{"compound": "Ag2NiSn", "space_group": "Pmmn", "system": "at 5 GPa", "method": "DFT (PBE)", "mean atomic volume [Å3/atom]": 17}
{"compound": "nitrate of potash phase IV", "space_group": "Pnma, No. 62", "method": "PET-MAD-S 1.6+D3(BJ) (machine-learned potential)", "mean atomic volume [Å3/atom]": 15, "experiment": "volume 15.96 Å³/atom (298 K, diffraction)"}
{"compound": "Cu3VSe2S2", "space_group": "Cmm2", "system": "+1.2% biaxial strain in the (010) plane", "method": "r2SCAN meta-GGA", "mean atomic volume [Å3/atom]": 21}
{"compound": "TiLi", "space_group": "P4/nmm", "method": "WC", "mean atomic volume [Å3/atom]": 18}
{"compound": "NbPtS4", "space_group": "P-3m1", "method": "PBE+D3(BJ)", "mean atomic volume [Å3/atom]": 18}
{"compound": "InB3Al2N6", "space_group": "P3m1", "method": "DFT-LDA", "mean atomic volume [Å3/atom]": 9}
{"compound": "CaMn3Si4O12", "space_group": "Im-3, No. 204", "method": "PBE+U", "mean atomic volume [Å3/atom]": 9}
{"compound": "Pt2Hg2O7", "space_group": "Fd-3m, No. 227", "method": "MACE-MPA-0 (machine-learned potential)", "mean atomic volume [Å3/atom]": 13}
{"compound": "LaScS3", "space_group": "Pnma, No. 62", "system": "under biaxial strain of -1.5% in the (010) plane", "method": "DFT (PBEsol)", "mean atomic volume [Å3/atom]": 22}
{"compound": "AgCrS2", "space_group": "R3m", "method": "r2SCAN meta-GGA", "mean atomic volume [Å3/atom]": 18, "experiment": "volume 18.11 Å³/atom (diffraction)"}
{"compound": "LiCo2GaO4", "space_group": "C2/m, No. 12", "system": "16 GPa", "method": "DFT (PBE)", "mean atomic volume [Å3/atom]": 8}
{"compound": "CoNiSi4", "space_group": "R-3m, No. 166", "method": "r2SCAN meta-GGA", "mean atomic volume [Å3/atom]": 13}
{"compound": "InB2Sb3", "space_group": "P3m1, No. 156", "system": "1.5 GPa", "method": "DFT (PBEsol)", "mean atomic volume [Å3/atom]": 22}
{"compound": "chalcopyrite zinc silicon diphosphide", "method": "DFT (PBE)", "mean atomic volume [Å3/atom]": 19}
{"compound": "Li4YTaO6", "space_group": "C2, No. 5", "method": "SevenNet-l3i5 (machine-learned potential)", "mean atomic volume [Å3/atom]": 11}
{"compound": "vanadium(IV) oxide (VO2)", "space_group": "Pnma, No. 62", "method": "PET-OMat-S (machine-learned potential)", "remark": "doubtful: it relaxed to a cell whose proportions differ from the given one's by over 8%", "mean atomic volume [Å3/atom]": 16, "experiment": "VO2 (P21/c): volume 9.84 Å³/atom (diffraction)"}
{"compound": "Ga4Se3S", "space_group": "P3m1, No. 156", "method": "PET-MAD-S 1.6+D3(BJ) (machine-learned potential)", "mean atomic volume [Å3/atom]": 24}
{"compound": "TiAgAl2", "space_group": "P4/mmm, No. 123", "method": "LAK", "mean atomic volume [Å3/atom]": 17}
{"compound": "ilmenite-type magnesium metagermanate", "space_group": "R-3, No. 148", "method": "DFT-LDA", "mean atomic volume [Å3/atom]": 10, "experiment": "volume 9.67 Å³/atom (diffraction)"}
{"compound": "Mg3SnSi2N6", "space_group": "P31m", "system": "+1% biaxial strain in the (11-20) plane", "method": "PET-OMAD-S (machine-learned potential)", "mean atomic volume [Å3/atom]": 12}
{"compound": "ThCr2Si2-type barium iron arsenide", "system": "under biaxial strain of -1.5% in the (001) plane", "method": "PET-MAD-S 1.6 (machine-learned potential)", "mean atomic volume [Å3/atom]": 19, "experiment": "unstrained BaFe2As2 (I4/mmm): volume 20.43 Å³/atom (293 K, diffraction)"}
{"compound": "B2NP", "space_group": "P-6m2, No. 187", "method": "r²SCAN+rVV10", "mean atomic volume [Å3/atom]": 12}
{"compound": "MgGa2P2", "space_group": "R-3m, No. 166", "method": "MACE-MPA-0 (machine-learned potential)", "mean atomic volume [Å3/atom]": 20}
{"compound": "Li2RhAlO4", "space_group": "P-3m1, No. 164", "method": "AM05", "mean atomic volume [Å3/atom]": 11}
{"compound": "zinc-blende gallium monoarsenide", "method": "GFN1-xTB (tight binding)", "mean atomic volume [Å3/atom]": 24, "experiment": "volume 22.59 Å³/atom (diffraction)"}
{"compound": "La3NbO7", "space_group": "Cmcm", "method": "MACE-MPA-0 (machine-learned potential)", "mean atomic volume [Å3/atom]": 15, "experiment": "volume 15.01 Å³/atom (diffraction)"}
{"compound": "SnSiGeO6", "space_group": "P1", "method": "rigid-ion Morse (force field)", "mean atomic volume [Å3/atom]": 16}
{"compound": "B1 yttrium monotelluride", "method": "DFT (PBE)", "mean atomic volume [Å3/atom]": 29, "experiment": "volume 28.57 Å³/atom (diffraction)"}
{"compound": "Cu2SnGeO4", "space_group": "P-3m1", "method": "DFT (PBE)", "mean atomic volume [Å3/atom]": 14}
{"compound": "ReGa2", "space_group": "P6_3/mmc, No. 194", "method": "r2SCAN meta-GGA", "mean atomic volume [Å3/atom]": 16}
{"compound": "WGeSi", "space_group": "C2/m", "system": "+2.4% biaxial strain in the (010) plane", "method": "DFT (PBEsol)", "mean atomic volume [Å3/atom]": 15}
{"compound": "Ta2Cr2TiC5", "space_group": "I4/mmm, No. 139", "method": "r2SCAN meta-GGA", "mean atomic volume [Å3/atom]": 10}